Computed values

Q: What does WC give for the (110) surface of TiPdSi (F-43m) (10.3 Å film)?
A: The computed Eg is 0.17 eV.

Q: What does PET-OMat-S (machine-learned potential) give for the neutral V_Zn defect in Ni2Zn3Si (#227) (24-atom cell, from the pure elements)?
A: The defect formation energy is 1.13 eV.

Task: estimate the LDA result for a neutral Li vacancy in LiPdGa2 (Fm-3m) (32-atom cell).
Answer: density of states N(E) averaged over approximately EF ± 0.4 eV 0.248 states/eV per atom

Task: estimate the PBE+D3(BJ) result for NaBiSSe (R3m) (remark: doubtful: it includes the strain energy of another functional's geometry).
Answer: enthalpy of formation -0.82 eV/atom

Task: estimate the PET-OMat-S (machine-learned potential) result for the (0 0 1) facet of Mo2CoS4 (#12) (10.8 Å film).
Answer: specific surface energy 1.63 J/m²

Q: What does PBE give for Li2GeS3 (lithium metathiogermanate) (#9)?
A: The V/N is 20.9 Å3/atom.

Q: What does GFN1-xTB (tight binding) give for a neutral S vacancy in TiS (P-6m2) (36-atom cell) (remark: doubtful: the average over energy may be far from the value at the Fermi level itself, and can even change the other way)?
A: The density of states N(E) averaged over approximately EF ± 0.4 eV is 2.502 states/eV per atom.

Task: estimate the r2SCAN result for Na2TaNbO6 (#146) (remark: doubtful: it includes the strain energy of another functional's geometry).
Answer: NaNbO3–NaTaO3 mixing energy (R3c endmembers as reference) 1.448 meV atom⁻¹

Task: estimate the PBE result for the (1 1 0) facet of Pb2SSe (#123) (9.0 Å film) (remark: doubtful: it includes the strain energy of another functional's geometry).
Answer: specific surface energy 0.20 J/m²

Q: What does r2SCAN give for the In_Ge defect (site 1 of 2) in HfZrGe2O8 (#5) (1 in 4)?
A: The lattice parameter a is 7.013 Å, the lattice parameter b is 10.54 Å, the unit-cell parameter c is 4.963 Å, the mean distance between the dopant and its 4 nearest neighbours is 2.034 Å and the volume change per atom is 3.951 %.

Task: estimate the PBE+D3(BJ) result for 2H-tantalum(IV) sulfide (#194).
Answer: density of states N(E) averaged over approximately EF ± 0.2 eV 0.747 states/eV per atom

Q: What does WC give for the (0001) facet of corundum-type vanadium(III) oxide (#167) (4.8 Å film) (remark: doubtful: it includes the strain energy of another functional's geometry)?
A: The specific surface energy is 1.76 J/m².

Q: What does PBEsol give for Ge substituting for Si in C11b NbSi2 (I4/mmm) (1 in 18)?
A: The density of states N(E) averaged over approximately EF ± 0.4 eV is 0.340 states/eV per atom.

Task: estimate the HSE06+D4 result for the (1 0 1) facet of defect stannite zinc thiogallate (13.9 Å film).
Answer: ionisation energy 7.01 eV

Q: What does rigid-ion Morse (force field) give for ZnZrO3 (zinc zirconate) (#161) (remark: without LO-TO splitting)?
A: The highest-frequency Γ mode without LO–TO splitting is 866 1/cm.

Q: What does EAM (force field) give for the (11-20) facet of CoPtCu (#156) (5.3 Å film)?
A: The specific surface energy is 2.42 J/m².

Measurements on BN (F-43m) find a shear modulus of 405 GPa (cubic (c-BN)), a Young's modulus of 850 GPa (cubic, polycrystal, bulk, 100 nm indent depth, nanoindentation), a C11 of 820 GPa, a C12 of 190 GPa (cubic (c-BN)), a C44 of 480 GPa (cubic) and a Poisson's ratio of 0.12 (cubic, polycrystal, 298 K).
Task: estimate the PBEsol result for c-boron nitride.
Answer: VRH shear modulus G 388.2 GPa, aggregate Young's modulus Y (VRH) 872.0 GPa, elastic stiffness constant C11 792.2 GPa, elastic stiffness constant C12 182.2 GPa, elastic stiffness constant C44 456.2 GPa and Poisson's ratio (Hill) 0.123

Task: estimate the RPBE+D3 result for Na3N (P6/mmm) (remark: doubtful: it includes the strain energy of another functional's geometry).
Answer: enthalpy of formation 0.28 eV/atom

Q: What does PBE+D3 give for the (1 1 0) facet of cubic aluminium phosphide (5.8 Å film) (remark: doubtful: it includes the strain energy of another functional's geometry)?
A: The specific surface energy is 1.16 J/m².

Task: estimate the PBEsol result for Sn3Si5 (#156).
Answer: lattice parameter a 4.074 Å and unit-cell parameter c 13.78 Å

Task: estimate the BLYP result for Hf4AuZn (C2/m) (remark: doubtful: it includes the strain energy of another functional's geometry).
Answer: enthalpy of formation -0.28 eV/atom

Q: What does LDA give for the (1 1 0) facet of gamma titanium aluminide (10.0 Å film)?
A: The density of states N(E) averaged over approximately EF ± 0.2 eV is 0.816 states/eV per atom.

Q: What does optB88-vdW give for Fe7Co5Pt2 (Cmmm)?
A: The density of states N(E) averaged over approximately EF ± 0.4 eV is 0.872 states/eV per atom, the DOS spin polarization near EF is -56.14 % and the largest single-site spin moment (m_max) is 2.806 μB.

Q: What does MACE-MPA-0 (machine-learned potential) give for ScLaPd2Sb4 (#99)?
A: The V/N is 24.0 Å3/atom.